Compound, Space group, Case, experiment, Functional, Remark, Result
cubic Nb6RuAu, "Pm-3, #200", "lithium substitutional on gold, 1/4 substitution", -, hybrid DFT (HSE06), -, ΔE_sub 2.03 eV
cubic Sr2RuH6, "Fm-3m, #225", -, volume = 12.19 Å³/atom (diffraction), hybrid DFT (HSE06), -, volume 12.1 A^3/atom
orthorhombic Ca2Al3Ga5, "C222, #21", -, -, HISS, doubtful: it includes the strain energy of another functional's geometry, formation energy referenced to the I4/mmm phases of CaAl4 and CaGa4 -56.68 meV per atom
Ti2Pt3Zn2, R-3m, "Al substituting for Zn, 1 in 8", -, mBEEF, -, N(E) within ~0.4 eV of EF 0.516 states/eV per atom